Simulation summary

Task: estimate the DFT (PBEsol) result for rhombohedral As4B5P [R3m].
Answer: formation energy -0.10 eV per atom

Task: estimate the rMS-RPBEl result for In2BiTe [R-3m].
Answer: volume per atom 30.3 A^3/atom

Task: estimate the DFT (PBEsol) result for tetragonal BrGaO3Pb2 [P4/nmm] (at 9 GPa).
Answer: volume per atom 15.1 A^3/atom

Task: estimate the DFT (PBEsol) result for tetragonal Hg2Y3 [P4/mmm] (at 6 GPa).
Answer: calculated VBM–CBM gap 0.00 eV

Task: estimate the rVV10 result for triclinic C8H8N18O8 [P-1].
Answer: volume per atom 10.1 A^3/atom
When it is measured, the volume is 10.31 Å³/atom (85 K, diffraction).

Task: estimate the r2SCAN meta-GGA result for D022-Ni3Ti.
Answer: volume per atom 11.5 A^3/atom
Experimentally, Ni3Ti (P63/mmc) has a volume of 11.67 Å³/atom (diffraction).

Task: estimate the WC result for orthorhombic AuFePd4 [Pmmm] (spins parallel).
Answer: net magnetic moment μ 0.69 Bohr magnetons per atom

Q: What does BEEF-vdW give for monoclinic Se5Ta3Te [Cm] (remark: doubtful: it includes the strain energy of another functional's geometry)?
A: The formation energy is -0.67 eV per atom.

Task: estimate the MACE-MPA-0 (machine-learned potential) result for Hf3W2C2N3 [R3m].
Answer: bulk elastic modulus 276 GPa

Q: What does PBEsol+SOC give for PuGe2 [P6/mmm] (remark: not the ground state)?
A: The net magnetic moment μ is 1.63 Bohr magnetons per atom.

Q: What does PET-OMat-S+D3(BJ) (machine-learned potential) give for rhombohedral GaIn3N4 [R-3m] (at 2.5 GPa)?
A: The volume per atom is 11.8 A^3/atom.

Task: estimate the N12 result for tetragonal Cd2CuV [P4/mmm] (on the lattice of VCuGa2) (remark: doubtful: a control may not isolate what it is meant to, or may not be quite as described).
Answer: C44 149.5 GPa

Q: What does HSE06 hybrid DFT give for Ca2LiGa3Al4 [P-4m2] (on the lattice of Ca2CuGa3Al4)?
A: The near-Fermi-level density of states (DOS, window half-width ≈ 0.2 eV) is 0.183 states/eV per atom, the G_Hill is 44.48 GPa, the polycrystalline Young's modulus (Hill) is 108.5 GPa, the C11 is 112.4 GPa, the C12 is 41.77 GPa and the C13 is 31.69 GPa.

Task: estimate the PBEsol+DMFT result for tetragonal Fe2MnNi [P4/mmm] (-0.8% biaxial strain in the (001) plane).
Answer: largest lasting magnetic moment of any d shell in the paramagnetic regime 1.063 Bohr magnetons, largest unscreened (instantaneous) d-shell local moment 2.152 Bohr magnetons and quasiparticle mass enhancement 2.255

Task: estimate the PBEsol+DMFT result for TiRuP2O8 [Amm2].
Answer: largest lasting magnetic moment of any d shell in the paramagnetic regime 0.243 Bohr magnetons, largest unscreened (instantaneous) d-shell local moment 1.678 Bohr magnetons and quasiparticle mass enhancement 1.172

Task: estimate the r2SCAN meta-GGA result for PdNiPtSi2 [Pmc21] (+2.4% biaxial strain in the (100) plane, other dimensions held).
Answer: mean nearest-neighbour distance 2.416 Å, shortest bond length from Si to its first coordination sphere 2.382 Å and longest Si bond length in the first coordination shell 3.110 Å